Computed values

Crystal; Space group; System; experiment; Method; Result
Ag4SiGeSe6; #8; -; -; DFT-HSE06; calculated smallest direct gap 0.306 eV
Zr5MoN6; #187; -; -; DFT-PBEsol; energy of formation -1.58 eV per atom
B2CS; I-42d; -; -; DFT-PBEsol; bulk modulus 222 GPa
Al3GaSnSb2Te; #8; -; -; DFT-HSE06; volume 29.8 Å³ per atom
ZrTiO4; C2; +3% biaxial strain in the (001) plane; unstrained ZrTiO4 (alloy, Pbcn): band gap = 3.65 eV (diffuse reflectance at room temperature); evGW0@PBEsol; calculated smallest direct gap 5.770 eV
barium aluminum niobate; #225; uniaxial strain ε = -1.2% along [111]; -; DFT-HSE06; calculated band gap 4.45 eV
Ta3In; #123; uniaxial strain ε = +0.8% along [001]; -; DFT (LDA); volume 18.0 Å³ per atom
In3GaP3As; #38; -; -; DFT-HSE06; lowest optical phonon at the zone centre (negative if imaginary) 56.27 cm⁻¹
silica; #14; -; "SiO2 (quartz, P3121): refractive index = 1.553 (at 589.3 nm, 293 K); SiO2 (α-quartz, P3121): exciton binding energy = 0.6 eV (single crystal, approximate, absorption edge minus first exciton peak)"; HSE06+BSE; "binding energy of the lowest direct exciton 1.257 eV; refractive index at 589 nm with excitons 1.550"
La3Ga2; #139; -; -; r²SCAN+SOC; density of states within about 0.2 eV of the Fermi level 1.082 states/eV per atom
MgPt4ZnSb; #123; -; -; DFT-r2SCAN; energy of formation -0.57 eV per atom
Ti3Mo2Ni; #123; at the lattice parameters of Ti3Mo2Al; -; DFT-r2SCAN; "density of states within about 0.2 eV of the Fermi level 1.099 states/eV per atom; Drude plasma energy (mean over directions) 4.798 eV; Drude plasma energy (in the basal plane) 5.222 eV; Drude plasma energy (along c) 3.811 eV; resistivity times mean free path, ρλ (mean over directions) 8.100 10⁻¹⁶ Ω m²; resistivity times mean free path, ρλ (in the basal plane) 6.724 10⁻¹⁶ Ω m²"